Q: What does GW (G₀W₀@PBE) give for ordered MoS1.5Se0.5 (P2_1/m)?
A: The calculated smallest direct gap is 1.615 eV.

As measured, unstrained GeS0.5Se0.5 (alloy, Pnma) has a smallest direct gap of 1.38 eV (polarised absorption and photoreflectance).
Task: estimate the HSE06@PBE result for ordered GeS0.5Se0.5 (P2_1/m) (+2.4% biaxial strain in the (001) plane).
Answer: calculated smallest direct gap 1.726 eV

Task: estimate the GW (G₀W₀@PBE) result for Janus SnSSe (+2.4% biaxial strain in the (0001) plane).
Answer: calculated smallest direct gap 1.234 eV

Q: What does r2SCAN meta-GGA give for Cd3Br4Cl2 (P-1)?
A: The calculated smallest direct gap is 3.535 eV.

Task: estimate the HSE06 hybrid DFT result for Al2Ga2PAs3 (R3m).
Answer: calculated smallest direct gap 1.799 eV

Q: What does HSE06 hybrid DFT give for ordered Sc0.875Al0.125N (Cm) (on the lattice of In7AlN8)?
A: The calculated smallest direct gap is 4.138 eV.

Measurements on Cd0.75Hg0.25Te (alloy, F-43m) find an optical gap of 1.15 eV (film, electrodeposited as x = 0.72, annealed at 300 C with Hg loss, optical absorption).
Task: estimate the PBE+D3 result for ordered Cd0.75Hg0.25Te (Pm) (+3% uniaxial strain along [010], other dimensions held) (remark: doubtful: the gap is so narrow that the bands may be crossed or inverted).
Answer: calculated smallest direct gap 0.092 eV

Q: What does DFT (PBE) give for Re2AuNaO8 (I-4) (at 6 GPa)?
A: The calculated smallest direct gap is 1.111 eV.

Task: estimate the RPBE result for a nanosheet of GeSb2S4.
Answer: calculated smallest direct gap 0.422 eV

Q: What does HSE06@PBE give for AlAsO4 (I-4) (-0.8% biaxial strain in the (001) plane)?
A: The calculated smallest direct gap is 6.399 eV.

Q: What does DFT-LDA give for Na5Cl4Br (R-3m) (+1.2% biaxial strain in the (0001) plane)?
A: The calculated smallest direct gap is 4.131 eV.

Q: What does DFT (PBE) give for Ga5InN6 (Cm)?
A: The calculated smallest direct gap is 1.279 eV.

Task: estimate the PBE0 result for In3P2As (I-4m2).
Answer: calculated smallest direct gap 1.645 eV

Experimentally, SiO2 (P42/mnm) has an optical gap of 8.75 eV (single crystal, 290 K, optical absorption threshold).
Task: estimate the HSE06@PBE result for α-cristobalite SiO2 (P41212).
Answer: calculated smallest direct gap 7.326 eV

Q: What does GFN1-xTB (tight binding) give for a nanosheet of ordered WS1.5Se0.5 (+3% uniaxial strain along a shortest lattice vector)?
A: The calculated smallest direct gap is 1.938 eV.

Measurements on unstrained ZnO (P63mc) find a band gap of 3.37 eV (300 K).
Q: What does LDA (VWN) give for ZnO (+1.5% uniaxial strain along [11-20])?
A: The calculated smallest direct gap is 0.733 eV.

Q: What does WC give for NbTaLi2O6 (R3) (+1.5% biaxial strain in the (0001) plane, other dimensions held)?
A: The calculated smallest direct gap is 3.368 eV.

Task: estimate the DFT (PBE) result for GeSiO4 (P21).
Answer: calculated smallest direct gap 4.212 eV

Task: estimate the GLLB-SC result for Li8SiGeO8 (Amm2) (-1.6% uniaxial strain along [010]).
Answer: calculated smallest direct gap 8.023 eV

Q: What does r2SCAN+D3(BJ) give for AlGa3In4N8 (Pm)?
A: The calculated smallest direct gap is 0.736 eV.

Task: estimate the DFT (PBEsol) result for FeRuS4 (P2/m) (+1.5% biaxial strain in the (010) plane).
Answer: calculated smallest direct gap 0.895 eV

Task: estimate the DFT (PBE) result for ordered Cd0.5Zn0.5F2 (Cmmm) (at 9 GPa).
Answer: calculated smallest direct gap 3.098 eV

Q: What does GFN1-xTB (tight binding) give for a nanosheet of ordered ZrS1.5Se0.5 (+1.6% biaxial strain in its plane)?
A: The calculated smallest direct gap is 0.740 eV.

Task: estimate the DFT (PBEsol) result for AlPO4 (P-42_1m).
Answer: calculated smallest direct gap 3.733 eV

Q: What does r2SCAN+rVV10 give for Ga4PAsSb2 (Cm)?
A: The calculated smallest direct gap is 0.588 eV.

Task: estimate the r2SCAN meta-GGA result for ordered Si0.5Ge0.25Sn0.25 (P-4m2) (-0.5% biaxial strain in the (110) plane).
Answer: calculated smallest direct gap 0.444 eV

Task: estimate the DFT (PBEsol) result for CdLi3Na3Br8 (C2/m) (+1.5% biaxial strain in the (100) plane, other dimensions held).
Answer: calculated smallest direct gap 3.280 eV

Q: What does WC give for TaBiSn2O6 (Fm-3m) (on the lattice of Pb2BiTaO6)?
A: The calculated smallest direct gap is 0.733 eV.

Q: What does DFT (PBE) give for ZnSiO3 (Imm2) (-3% uniaxial strain along [010], other dimensions held)?
A: The calculated smallest direct gap is 2.616 eV.

Q: What does HSE06@PBE give for HgCdZn2Te4 (P-42m)?
A: The calculated smallest direct gap is 1.055 eV.

Task: estimate the r2SCAN0 result for HfZrTi2O8 (P2).
Answer: calculated smallest direct gap 5.522 eV

Task: estimate the r2SCAN meta-GGA result for ScNiSb (F-43m) (on the lattice of HoNiSb).
Answer: calculated smallest direct gap 1.135 eV